DFT results

As measured, CrVO4 (Cmcm) has a volume of 11.38 Å³/atom (diffraction). We ran DFT-PBEsol on CrVO4 (C2/m) and found that its atomic volume is 11.0 Å^3/atom.